Simulation summary

| formula | symmetry | system | functional | volume per atom [Å^3/atom] | measured |
|---|---|---|---|---|---|
| Sn2GeSi | C2/m | - | DFT (PBE) | 28.6 | - |
| NiCu3Al3 | Cm | -1.5% uniaxial strain along [010] | DFT (PBEsol) | 12.4 | - |
| YGa2Al3N6 | P3m1 | - | MACE-MPA-0 (machine-learned potential) | 12.2 | - |
| GaAlNAs | Pmc21 | - | PET-OMat-S (machine-learned potential) | 16.6 | - |
| WMoGe2Si2 | Cm | - | SCAN | 14.1 | - |
| Zr4Hf4CN7 | Amm2 | at 5 GPa | SevenNet-l3i5 (machine-learned potential) | 11.8 | - |
| BaSrZr2O6 | Fm-3m | - | DFT (PBE) | 14.8 | - |
| SbB2N3 | Cmc2_1 | - | DFT (PBEsol) | 9.4 | - |
| AlB5N6 | Amm2 | at 1 GPa | rev-vdW-DF2 | 9.3 | - |
| hcp Cu | P63/mmc | - | EAM (force field) | 11.8 | Cu (Fm-3m): volume 11.58 Å³/atom (diffraction) |
| CsCl-type CsBr | Pm-3m | - | optB88-vdW | 40.3 | - |
| TaVN2 | Imm2 | -3% uniaxial strain along [010] | DFT (PBE) | 9.7 | - |
| ZrCd2 | I4/mmm | +1.5% biaxial strain in the (001) plane | DFT (PBE) | 22.1 | - |
| La2GaScO6 | P4/mmm | - | MACE-MPA-0 (machine-learned potential) | 12.7 | - |
| 21R-SiC | R3m | - | non-SCC DFTB (tight binding) | 10.5 | SiC (P3m1): volume 10.35 Å³/atom (diffraction) |
| Sr4BiNbO8 | C2/m | - | DFT (PBE) | 16.7 | - |
| CSi3 | P-4m2 | - | DFT (PBEsol) | 14.6 | - |
| zinc-blende SiGe | - | -0.8% biaxial strain in the (110) plane | PET-MAD-S 1.6 (machine-learned potential) | 21.2 | - |
| TaNbCN | P4/mmm | +2.4% biaxial strain in the (001) plane | r2SCAN meta-GGA | 11.4 | - |
| Mg2SSe | P-4m2 | - | PET-OMat-S+D3(BJ) (machine-learned potential) | 24.0 | - |
| Nb2W2As3P5 | Cm | - | PET-OMat-S (machine-learned potential) | 16.5 | - |
| SiO2 | Cmcm | - | non-SCC DFTB (tight binding) | 17.9 | SiO2 (P3221): volume 12.56 Å³/atom (diffraction) |
| HfSi3O8 | P2/m | - | revPBE | 9.3 | - |
| Ge3Si | P3m1 | - | DFT-LDA | 21.2 | - |
| Mn | Im-3m | at 6 GPa | MACE-MPA-0 (machine-learned potential) | 10.6 | Mn (I-43m) at ambient pressure: volume 12.20 Å³/atom (diffraction) |
| B2 ZrRu | Pm-3m | - | DFT (PBE) | 17.5 | volume 17.16 Å³/atom (diffraction) |
| Ni2AgSn | F-43m | - | revPBE | 15.4 | - |
| ZrNbFe2 | Amm2 | - | r2SCAN meta-GGA | 15.0 | - |
| ZrWSn2Se4S4 | C2/m | - | DFT-LDA | 23.6 | - |
| Hf4ZrC4O | R3m | +1.6% uniaxial strain along [1-100] | DFT (PBE) | 12.7 | - |
| PtPd2NiSi4 | Pm | -0.8% biaxial strain in the (001) plane | DFT (PBE) | 14.3 | - |
| Zn3PbSn2P6 | P-4m2 | -1.2% biaxial strain in the (100) plane | DFT (PBE) | 23.3 | - |